Simulation summary

α-MoO3 [Pnma], on the r2SCAN+rVV10 structure
functional: CAM-B3LYP
theoretical band gap: 6.36 eV
experiment: band gap = 2.9 eV (crystalline)

B2 AlNi
functional: r²SCAN0
isotropic shear modulus: 98.0 GPa
isotropic Young's modulus: 250 GPa
isotropic Poisson's ratio: 0.274
elastic constant C11: 273 GPa
elastic constant C12: 140 GPa
elastic constant C13: 140 GPa
experiment: shear modulus = 70 GPa (single crystal, aggregate average of measured single-crystal constants), Young's modulus = 188 GPa, Poisson's ratio = 0.31 (CsCl type (B2)), C11 = 204.6 GPa (single crystal), C12 = 143 GPa (B2, single crystal, 298 K)

KCu3S2 [C2/m], on the r2SCAN structure
functional: DFT-HSE06
theoretical least direct gap: 1.62 eV
experiment: band gap = 1.46 eV (powder, UV-vis absorption)

Hf$_5$Sn$_3$ intermetallic [P6$_3$/mcm]
functional: HSEsol
lattice constant a: 8.343 Å
lattice constant c: 5.657 Å
experiment: a = 8.391, c = 5.823 Å (diffraction)

Heusler SnMnNi$_2$
functional: r²SCAN+D4
spin moment of Ni: 0.29 μB
spin moment of Mn: 3.83 μB

EuK$_2$SiSe$_5$ [P2$_1$/c]
functional: PBE0
spin moment of Eu: 6.93 μB

AlVTe2O8 [P21/c]
functional: revTPSS
volume: 13.0 Å³/atom
experiment: volume = 13.05 Å³/atom (298 K, diffraction)

alpha-Al2O3 [R-3c]
functional: DFT-PBE
static dielectric constant: 11.0
experiment: static permittivity = 10 (substrate, at 10 GHz)

Ni$_2$LuB$_2$C [I4/mmm]
functional: r²SCAN+D4
elastic constant C33: 342 GPa
elastic constant C44: 62.9 GPa
elastic constant C66: 161 GPa
experiment: C33 = 306.8 GPa (77 K, ultrasonic phase method), C44 = 59.7 GPa (77 K, ultrasonic phase method), C66 = 157.1 GPa (77 K, ultrasonic phase method)

kesterite SnZnCu$_2$S$_4$
functional: MS2
formation energy: -0.41 eV/atom
experiment: formation enthalpy = -0.606 eV per atom (at 298 K, by reaction calorimetry from simple sulphides)

Cu$_2$NiSn intermetallic [Fm$\bar{3}$m]
functional: r²SCAN+rVV10, corrected for spin-orbit coupling
formation energy: 0.06 eV/atom
experiment: Cu2NiSn (alloy, Fm-3m): formation enthalpy = -56.39 kJ/mol (298 K, tin solution drop calorimetry)

antifluorite K2Se [Fm-3m]
functional: vdW-DF2
formation energy: -1.26 eV/atom
experiment: formation enthalpy = -372.6 kJ/mol

BeI2 [I41/acd]
functional: DFT (LDA)
formation energy: -0.55 eV/atom
experiment: BeI2 (phase not stated): formation enthalpy = -189 kJ/mol (298 K)

Y$_2$C electride
functional: DFT-HSE06
magnetic moment: 0.06 μB/atom

ZrSe$_3$ (zirconium selenide) [P2$_1$/m], structure from r2SCAN with the rVV10 vdW correction
functional: G₀W₀@HSE06
theoretical band gap: 1.41 eV
experiment: optical gap = 1.2 eV (ZrSe3 type, optical absorption)

Cu2CoSnS4 [I-42m]
functional: r²SCAN0
theoretical band gap: 2.64 eV